First-principles data

crystal; space group; system; method; result; experiment
tetragonal Ru₂ThGe₂; I4/mmm; Bi_Ge defect, substituted fraction x = 1/10; r2SCAN meta-GGA; "cell length a 4.311 Å; c lattice constant 10.08 Å; average distance from the impurity site to the 5 nearest atoms 2.674 Å; lattice volume change on a per-atom basis 2.747 %"; -
orthorhombic Ta₃B₄; Immm; F_B defect (9-fold site), substituted fraction x = 1/20; r2SCAN meta-GGA; "cell length a 3.155 Å; lattice parameter b 3.276 Å; c lattice constant 14.14 Å; average distance from the impurity site to the 2 nearest atoms 2.161 Å; lattice volume change on a per-atom basis 1.382 %"; -
wurtzite CdSe; P63mc; -; DFT (PBEsol); "cell length a 4.312 Å; c lattice constant 7.036 Å"; a = 4.3, c = 7.007 Å (wurtzite)
monoclinic CoRu₃; C2/m; -; DFT (PBEsol); "cell length a 8.349 Å; lattice parameter b 5.258 Å; c lattice constant 6.160 Å; theoretical density 11.99 g/cm^3; average nearest-neighbor distance 2.555 Å; ∠(a, c) of the conventional cell 132.1 degrees"; -
NbS₂ (niobium(IV) sulfide); -; isolated sheet; DFT (PBEsol); "cell length a 3.328 Å; average nearest-neighbor distance 2.462 Å; thickness between the outermost atoms 3.080 Å; average distance between Nb and its 6 nearest neighbours 2.462 Å"; -
hexagonal ordered W₀.₅Mo₀.₅SeS; P6̄m2; Ta_W defect, substituted fraction x = 1/4; rev-vdW-DF2; "cell length a 3.259 Å; c lattice constant 12.56 Å; average distance from the impurity site to the 6 nearest atoms 2.459 Å; lattice volume change on a per-atom basis 0.284 %"; -
tetragonal SnSi₂CGe₂; I4̄m2; -; DFT (PBEsol); "cell length a 3.694 Å; c lattice constant 16.64 Å; theoretical density 4.856 g/cm^3; average nearest-neighbor distance 2.245 Å; shortest nearest-neighbor distance 2.069 Å"; -
rhombohedral Sn₃TiS₈; R3̄m; -; DFT (PBEsol); "cell length a 7.323 Å; c lattice constant 17.22 Å"; -
GaSe; Cm; -; PBE+D3(BJ); "cell length a 6.534 Å; lattice parameter b 3.776 Å; c lattice constant 8.210 Å; theoretical density 5.056 g/cm^3; average nearest-neighbor distance 2.460 Å; average distance between Ga and its 4 nearest neighbours 2.469 Å"; GaSe (phase not stated): density 5.03 g/cm³ (298 K)
FeB2; Pnma; -; r2SCAN meta-GGA; "cell length a 4.792 Å; lattice parameter b 4.782 Å; c lattice constant 3.715 Å; theoretical density 6.043 g/cm^3; average nearest-neighbor distance 1.828 Å; shortest nearest-neighbor distance 1.733 Å"; -
trigonal WNbSe₂Te₂; P3m1; -; PBE+D3(BJ); "cell length a 3.450 Å; c lattice constant 13.07 Å"; -
monoclinic tungstic oxide; P2₁/c; -; DFT (PBE); "cell length a 7.739 Å; lattice parameter b 7.552 Å; c lattice constant 7.858 Å"; a = 7.297, b = 7.528, c = 7.68 Å (monoclinic, powder, P21/n setting, XRD Rietveld refinement, on the paper's own axes)